First-principles data

LiNiO2 (space group C2/m), at 10 GPa; DFT-PBE; magnetic moment per atom: 0.25 μB per atom
intermetallic TiMo6Al (space group Pm-3); DFT-PBE; unit cell dimension a: 5.004 Å; mass density: 8.621 g/cm³; average nearest-neighbor distance ⟨d_NN⟩: 2.575 Å; shortest bond length from Al to its first coordination sphere: 2.798 Å; d_max from Al to its first coordination shell: 2.798 Å
Ge1 Sc2 Se2 Te2 (space group R3m); DFT (LDA); enthalpy of formation: -1.12 eV atom⁻¹
ordered Ta0.25Nb0.75C (space group P3m1), with the lattice vectors of TaNb3N4; DFT-PBEsol; DOS within ~0.2 eV of E_F: 0.631 states/eV per atom
strontium scandium manganese oxide Sr5ScMn2O10 (space group I4/mmm); PBE+U; V/N: 14.2 Å^3/atom
In4TeSeS2 (space group P3m1); PBE+D3(BJ); lowest zone-center optical phonon frequency (negative if imaginary): 17.50 cm^-1
ordered Mg0.5Cd0.5S (space group R-3m), +1.5% biaxial strain parallel to (0001); TASK; CBM effective mass: 0.35 m0
As1 B1 Ga1 Sb1 (space group P3m1); rSCAN; DOS within ~0.2 eV of E_F: 0.355 states/eV per atom; mean Fermi speed: 9.309 10⁵ m/s
CdGa2GeN4 (space group I-4), +1.5% biaxial strain in the (001) plane; DFT-PBEsol; V/N: 12.3 Å^3/atom
InGaN2 (space group P-4m2); DFT (LDA); V/N: 13.1 Å^3/atom
As1 B2 N1 (space group P-6m2); LDA+SOC; enthalpy of formation: 0.61 eV atom⁻¹
4H-Si, (11-20) biaxial strain, ε_∥ = +3%, ε_⊥ = 0; DFT-PBEsol; average nearest-neighbor distance ⟨d_NN⟩: 2.388 Å; shortest bond length from Si to its first coordination sphere: 2.388 Å; d_max from Si to its first coordination shell: 2.434 Å
Hf3ZrSe4Te4, sheet, +3% biaxial strain in its plane; DFT-HSE06 (remark: doubtful); ionization potential (IP): 5.30 eV
As1 B1 In1 P1 (space group R3m); DFT-PBEsol (remark: without LO-TO splitting); maximum zone-center phonon frequency (no LO-TO splitting): 711 cm^-1
Zr3ScN (space group Cmcm); PET-OMat-S (machine-learned potential) (remark: without LO-TO splitting); maximum zone-center phonon frequency (no LO-TO splitting): 542 cm^-1
lead oxide PbO, isolated sheet, uniaxial strain of +2% parallel to the shortest primitive vector; DFT-PBEsol; average nearest-neighbor distance ⟨d_NN⟩: 2.308 Å; distance between the outermost atomic planes: 2.396 Å; shortest bond length from Pb to its first coordination sphere: 2.308 Å; d_max from Pb to its first coordination shell: 2.330 Å; in-plane transverse strain: -2.035 %
Ge2 Nb1 Si2 Ti1 (space group C2), +1% uniaxial deformation along [100], cell otherwise fixed; DFT-PBEsol; calculated electronic band gap: 0.00 eV
scandium aluminum nitride Sc2AlN3 (space group P-3m1), uniaxial [11-20] strain of -1%; PET-MAD-S 1.6 (machine-learned potential); strain-induced change in total energy: 1.285 meV/atom; uniaxial stress (tension positive): -4.061 GPa
ordered Ba0.5Sr0.5O (space group R-3m), -1.5% biaxial strain parallel to (0001); PBEsol+D3(BJ); CBM effective mass: 0.50 m0
TiTaFe2 (space group Fm-3m); DFT-PBEsol; elastic constant C12: 166.4 GPa; elastic constant C44: 74.35 GPa; max. atomic spin moment m_s: 0.613 μ_B; Hill-averaged Poisson ratio: 0.342; polycrystalline longitudinal elastic wave velocity v_l: 5.545 km/s; v_t (polycrystal): 2.718 km/s
cuprite (Cu2O), uniaxial [111] strain of -1.5%; MACE-MPA-0+D3(BJ) (machine-learned potential); V/N: 12.8 Å^3/atom [experimental value: unstrained Cu2O (Pn-3m): volume 12.97 Å³/atom (diffraction)]
zinc tin oxide ZnSnO3 (space group C2/m), +4.5% uniaxial deformation along [001], cell otherwise fixed; HSE06@PBE; calculated minimum direct energy gap: 2.277 eV [experimental value: unstrained ZnSnO3 (R-3): optical gap 3.7 eV (at an unstated temperature, by optical absorption)]
intermetallic NaBa6Sc (space group P-6m2); SCAN; DOS within ~0.2 eV of E_F: 1.853 states/eV per atom
NbW3S8, sheet; RPBE; DOS within ~0.2 eV of E_F: 0.309 states/eV per atom